First-principles data

Formula & Symmetry & System & Theory & Remark & Result & observed \\
\hline
Zn2Hg3Te5 & Cm, no. 8 & - & HSE06 & - & volume per atom 32.6 A^3/atom & - \\
InCd2LiTe4 & I-42m, no. 121 & - & PET-OMAD-S (machine-learned potential) & - & c44 16.63 GPa; Poisson's ratio (Hill) 0.317; speed of sound (longitudinal, polycrystalline) 2.961 km/s; isotropic aggregate VS 1.532 km/s; Debye temperature from elastic constants 158.7 K & - \\
NiPdRu2SiGe3 & P1, no. 1 & 17% unlike-species pairs, P1 ordering & r2SCAN & - & enthalpy of formation -0.36 eV atom⁻¹ & - \\
BaB2O3F2 & P31m, no. 157 & in the PbB2O3F2 lattice & M05 & - & theoretical minimum direct band gap 11.03 eV & - \\
BiAuBa & P63/mmc, no. 194 & - & r2SCAN & - & theoretical Eg 0.00 eV & - \\
AlCu3Nb & Cmcm, no. 63 & - & mBEEF & - & density of states within about 0.2 eV of the Fermi energy 0.446 states/eV per atom & - \\
Ga3Np & P4/mmm, no. 123 & uniaxial strain ε = +2.25% along [110] & HSEsol & not the ground state & theoretical Eg 0.00 eV & - \\
Al5Te6 & C2/m, no. 12 & - & PBEsol & - & density ρ 5.386 g/cc; average nearest-neighbor distance ⟨dNN⟩ 2.794 angstrom; cell length a 6.988 angstrom; b 12.08 angstrom; c 6.991 angstrom; interaxial angle β in the conventional cell 109.7 ° & - \\
B19 VPt & Pmma & +3.6% uniaxial strain along [100], other dimensions held & LDA & doubtful: the average over energy may be far from the value at the Fermi level itself, and can even change the other way & density of states within about 0.2 eV of the Fermi energy 0.993 states/eV per atom & - \\
PbCuS3 & P21/m, no. 11 & - & HSE06 & doubtful: the cell's symmetry or starting geometry may have kept it from a lower structure & density of states within about 0.2 eV of the Fermi energy 0.229 states/eV per atom & - \\
CuCoP & F-43m, no. 216 & in the CoCuAs lattice & optPBE-vdW & doubtful & isotropic shear modulus μ (Hill approximation) 36.69 GPa; isotropic Young's modulus in the Voigt–Reuss–Hill (VRH) scheme 92.90 GPa; c11 108.0 GPa; c12 45.29 GPa; c44 40.72 GPa; Poisson's ratio (Hill) 0.266 & - \\
RuSr2Se4 & I4/mmm, no. 139 & - & MACE-MPA-0 (machine-learned potential) & - & isotropic shear modulus μ (Hill approximation) 10.53 GPa; isotropic Young's modulus in the Voigt–Reuss–Hill (VRH) scheme 29.53 GPa; c11 72.81 GPa; c12 49.87 GPa; c13 31.00 GPa; c33 83.26 GPa & - \\
Zn6Zr3HfSc2 & I4mm, no. 107 & under biaxial strain of +1% in the (001) plane & HSE06 & - & theoretical Eg 0.00 eV & - \\
MgZnSe2 & Pmc21, no. 26 & - & r2SCAN & - & volume per atom 24.5 A^3/atom & - \\
Ag2LaGeSb & P4/nmm, no. 129 & - & vdW-DF3-opt1 & - & enthalpy of formation -0.47 eV atom⁻¹ & - \\
Ru6BSi2 & P-62m, no. 189 & - & PET-OMat-S (machine-learned potential) & - & volume per atom 12.6 A^3/atom & - \\
CuPtZr4 & I422, no. 97 & under biaxial strain of +2% in the (100) plane & LDA & - & density of states within about 0.2 eV of the Fermi energy 1.143 states/eV per atom & - \\
Sn3Ge2Si3 & P3m1, no. 156 & at 3 GPa & r2SCAN & - & volume change -4.316 % & - \\
C6H8N2 & P21/c, no. 14 & at 4.5 GPa & PET-MAD-S 1.6+D3(BJ) (machine-learned potential) & - & volume per atom 7.0 A^3/atom & C6H8N2 (P21/c) at ambient pressure: volume = 9.10 Å³/atom (20 K, diffraction) \\
HgIrBa2N & P4/mmm, no. 123 & - & HSE06 & - & bulk modulus B 63 GPa & - \\
ZnCdSeTe & R3m, no. 160 & - & r2SCAN+rVV10 & - & volume per atom 28.2 A^3/atom & - \\
Cd4AsSe2I & Ama2 & - & B1WC & - & theoretical Eg 0.70 eV & - \\
Al3Ga3In2Sb8 & P3m1, no. 156 & - & PBEsol & - & enthalpy of formation -0.08 eV atom⁻¹ & - \\
La4SbP2Se & P2/m & - & PBEsol & - & density of states within about 0.2 eV of the Fermi energy 0.315 states/eV per atom; isotropic shear modulus μ (Hill approximation) 40.82 GPa; isotropic Young's modulus in the Voigt–Reuss–Hill (VRH) scheme 103.0 GPa; Poisson's ratio (Hill) 0.262; speed of sound (longitudinal, polycrystalline) 4.610 km/s; isotropic aggregate VS 2.618 km/s & - \\
In4NSb3 & R3m, no. 160 & at 6 GPa & GAM & - & density of states within about 0.2 eV of the Fermi energy 0.178 states/eV per atom & - \\
La2Ir4GePb3 & P-4m2, no. 115 & - & PET-MAD-S 1.6 (machine-learned potential) & - & enthalpy of formation -0.35 eV atom⁻¹ & - \\
rock-salt CoN & - & - & WC & - & net magnetization 0.09 μB per atom & - \\
AlNaSe2 & I-42d, no. 122 & uniaxial strain ε = +0.8% along [110] & SCAN+rVV10 & - & theoretical minimum direct band gap 3.256 eV & - \\
Hg2Mg2SSe3 & R3m, no. 160 & - & HSE06 & - & cell length a 4.245 angstrom; c 41.44 angstrom; density ρ 5.535 g/cc; average nearest-neighbor distance ⟨dNN⟩ 2.567 angstrom; shortest Se–neighbor distance in the first coordination shell 2.578 angstrom; maximum first-shell Se–neighbour separation r_max 2.670 angstrom & - \\
In2ZrBr2I4 & C2/m & - & HSE06 & - & theoretical minimum direct band gap 2.546 eV & - \\
AlZn4Cu5 & P4/mmm, no. 123 & - & r2SCAN+SOC & - & density of states within about 0.2 eV of the Fermi energy 0.220 states/eV per atom & - \\
HgRbCsTe & P-43m, no. 215 & - & PBEsol+D3(BJ) & doubtful: it includes the strain energy of another functional's geometry & ΔE relative to the F-43m configuration -8.002 meV per atom & - \\